Formula	Space group	Case	observed	Method	Remark	Calculated band gap [eV]
Ge	P43212	under biaxial strain of +0.5% in the (001) plane	-	GFN1-xTB (tight binding)	-	0.51
Hf4CrC2Te	P-6m2	on the lattice of Hf4AlC2Te	-	GGA-PBEsol	-	0.00
Hf2Se4Te2V	C2/m	under 3 GPa	-	HSE06+D3(BJ)	-	0.00
GaIrSrTi	F-43m	-	-	r2SCAN0	-	1.77
Ni5RuSi6	Pmm2	-	-	HSE12s+SOC	-	0.00
C28H14O6	P21/c	-	-	HSEsol	-	1.01
Cu2HgGeSe3Te	Cm	+3.6% uniaxial strain along [010]	-	HSE	doubtful	0.28
Ti2Rh	I4/mmm	at 5 GPa	Ti2Rh (phase not stated) at ambient pressure: band gap = 0 eV (a metal, no gap)	r2SCAN+SOC	-	0.00
AuInMg2S4	Pmm2	-	-	HSE	-	1.10
HfSSe7Sn3	Cm	-	-	HISS	-	0.74
GaN6Sc2Y3	Pmm2	-	-	MVS	-	0.86
Al2In2N5Sc	I-4m2	lattice fixed to that of In2GaAl2N5	-	vdW-DF-cx	-	1.41
In2Se5Sr2	Ima2	-	-	GW (G0W0@r2SCAN)	-	0.97
HfTe5	Cmcm	-	band gap = 0.03 eV (single crystal, Arrhenius fit of resistivity)	M06-SX	-	0.00
Ga4SSeTe2	R3m	-	-	r2SCAN+rVV10	-	0.94
GaLi5Mn2	Pbam	lattice fixed to that of Mn2Ag5Ga	-	PBEsol+DMFT	-	0.00
MoN4Na2Si	I-4	+4.5% (001) biaxial strain, out-of-plane dimension fixed	-	HISS	-	3.87
BrCl3Ni2	P1	ordered, space group P1, 50% unlike pairs	-	MS1	-	0.58
Ca3Si10Sr3	C2	-	-	HSE	-	0.00
Al5Ga3P6Sb2	Cm	-	-	M08-HX	-	3.21
cubic perovskite Cl3KMn	-	under biaxial strain of -3% in the (111) plane	-	HSE	-	5.41
F6RhZn	R-3	-	-	r²SCAN	-	0.34
α-quartz SiO2	P3221	-	band gap = 8.9 eV (α-quartz)	HSE06@PBE	-	7.79
NbSi4Ti2V	Pmmm	under biaxial strain of -4.5% in the (010) plane	-	HSE	-	0.00
MoSe2	P-6m2	-	MoSe2 (P-6m2): optical gap = 1.56 eV (film, 1 layer, micro-photoluminescence peak)	PBEsol+DMFT	-	1.29
ZrSnSe2Te2	P-3m1	+3% biaxial strain in the (0001) plane	-	r2SCAN+D3(BJ)	-	0.00
Br6Cs2CuIr	Fm-3m	-	-	HSE	-	1.41
Mg2S5Zn3	Imm2	-	-	GGA-PBEsol	-	2.44
BiBr6CsSn	P-31m	-	-	DFT-LDA	-	0.00
NiPd2	I4/mmm	spins antiparallel between neighbouring (001) planes	-	PBEsol+SOC	-	0.00
AgAuCaGeS4	C2	-	-	MN12-SX	-	1.22
AlInSeTe3Zn	P1	-	-	AK13	-	1.78